Q: What does PET-OMAD-S (machine-learned potential) give for MgPdGa [P-62m]?
A: The B0 is 91 GPa.

Task: estimate the PET-OMAD-S (machine-learned potential) result for Al2 Ge4 La1 Sr2 [C2/m, no. 12].
Answer: B0 56 GPa

Q: What does DFT (r2SCAN) give for Hg1 Mg1 Se2 Te2 Zn2 [P1, no. 1]?
A: The B0 is 50 GPa.

Task: estimate the DFT (PBEsol) result for Ga3 Nb4 V1 [I4/mcm, no. 140].
Answer: B0 181 GPa

Task: estimate the PET-OMat-S (machine-learned potential) result for Co1 Mn1 Rh1 Zn1 [F-43m, no. 216].
Answer: B0 131 GPa

Q: What does SevenNet-l3i5+D3(BJ) (machine-learned potential) give for Cu2CdSiTe3S [Pc]?
A: The B0 is 56 GPa.

Task: estimate the DFT (PBEsol) result for Ta1 Ti3 W4 [Cmm2, no. 35].
Answer: B0 217 GPa

Task: estimate the PET-OMat-S (machine-learned potential) result for Ni4CuAuAl10 [C2].
Answer: B0 122 GPa

Task: estimate the DFT (PBEsol) result for S3 Sr1 Y2 [P-3m1, no. 164].
Answer: B0 83 GPa

Q: What does DFT (r2SCAN) give for MnCo2Ga3 [P4/mmm]?
A: The B0 is 149 GPa.

Q: What does DFT (PBEsol) give for Au2 La1 Li1 Zn2 [C2/m, no. 12]?
A: The B0 is 81 GPa.

Task: estimate the DFT (PBEsol) result for Ba2 Ca1 S2 Se2 Sr1 [P2/m, no. 10].
Answer: B0 47 GPa

Task: estimate the hybrid DFT (HSE06) result for Gd1 In1 Pd6 Y1 [P3m1, no. 156].
Answer: B0 111 GPa

Task: estimate the DFT (PBEsol) result for Au1 Pd4 [Immm, no. 71].
Answer: B0 198 GPa

Task: estimate the DFT (PBEsol) result for Ca1 Te3 Y2 [P-3m1, no. 164].
Answer: B0 56 GPa

Q: What does DFT (PBEsol) give for Co5 Cr1 Ga4 [P4/mmm, no. 123]?
A: The B0 is 206 GPa.

Q: What does rigid-ion Morse (force field) give for Ge1 Mg4 O8 Sn1 [F-43m, no. 216]?
A: The B0 is 152 GPa.

Q: What does MACE-MPA-0 (machine-learned potential) give for vanadium dioxide [C2/m, no. 12]?
A: The B0 is 150 GPa.
In experiments on VO2 (monoclinic M1, P21/c), the bulk modulus is 194 GPa (single crystal, 300 K, single-crystal XRD equation of state).

Q: What does hybrid DFT (HSE06) give for Mg2 S1 Te1 [I-42d, no. 122]?
A: The B0 is 48 GPa.

Q: What does PET-OMAD-S+D3(BJ) (machine-learned potential) give for Cl4 Cs1 Cu2 Tl1 [I222, no. 23] (remark: doubtful: it relaxed to a cell whose proportions differ from the given one's by over 8%)?
A: The B0 is 17 GPa.

Q: What does EAM (force field) give for Co3 Cu10 Ni3 [Cmmm, no. 65]?
A: The B0 is 129 GPa.

Task: estimate the DFT (PBEsol) result for Ni12 Re2 W1 [I4/m, no. 87].
Answer: B0 272 GPa

Q: What does PET-OMat-S+D3(BJ) (machine-learned potential) give for Cd1 Se2 Te2 Zn3 [Amm2, no. 38]?
A: The B0 is 51 GPa.

Q: What does PET-MAD-S 1.6 (machine-learned potential) give for C3 Ta2 Ti1 V3 [P3m1, no. 156]?
A: The B0 is 204 GPa.